DFT results

Crystal  Space group  Case  Functional  Remark  Result  lab value
theta-aluminum oxide  C2/m, No. 12  As_Al (4-fold site), 1/16 substitution  B1WC  -  calculated maximum gap around the Fermi energy 4.568 eV; calculated HOMO-LUMO energy gap ΔEHL 4.568 eV  undoped Al2O3 (θ, C2/m): band gap 7.4 eV
In2O6SiZn  R-3, No. 148  Sn_Si, 1/4 substitution  SCAN  doubtful: it includes the strain energy of another functional's geometry  substitutional energy 3.7 eV  -
Ce2F4Se  R-3m, No. 166  -  HSE  -  calculated maximum gap around the Fermi energy 1.859 eV; calculated HOMO-LUMO energy gap ΔEHL 0.000 eV; largest local magnetic moment (spin contribution) 0.927 μB  -
AuFeSb4  P2/m, No. 10  (110) surface plane, film thickness 9.4 Å  GGA-PBEsol  -  work function 4.6 eV  -
MgN6Sc5  C2/m, No. 12  -  GGA-PBEsol  -  E_f -1.8 eV atom⁻¹  -
CN4Ti5  I4/mmm, No. 139  (110) surface plane, film thickness 8.4 Å  HSE  -  calculated VBM–CBM gap 0.0 eV  -
TiAg3Zn12  P4/mmm  Cd substituting for Ag (site 1 of 2), 1 in 6  GGA-PBEsol  -  DOS within ~0.4 eV of EF 0.310 states/eV per atom  -
wurtsalt ZnZrN2  P3m1  (11-20) surface, 8.2 Å film  r²SCAN+rVV10  -  valence band maximum below the vacuum level 4.5 eV  -
AgAl5  P3m1, No. 156  Cd_Al (site 6 of 10), 1/40 substitution  r²SCAN  -  unit cell dimension a 2.863 Å; c-axis length 27.62 Å; ΔV/V (per-atom volumes) 0.914 %  -
Br4Cl2HfIn2  C2/m, No. 12  (001) surface plane, film thickness 11.9 Å  HISS  -  calculated Eg (direct) 4.282 eV  -
BiTi6Zn  Pm-3, No. 200  -  rVV10  -  DOS within ~0.4 eV of EF 1.427 states/eV per atom  -
Ba2O6SnZr  Fm-3m, No. 225  -  r²SCAN0  -  calculated maximum gap around the Fermi energy 7.356 eV; calculated HOMO-LUMO energy gap ΔEHL 7.356 eV  BaZr0.5Sn0.5O3 (alloy, Pm-3m): band gap 4.2 eV (UV-vis diffuse reflectance at room temperature)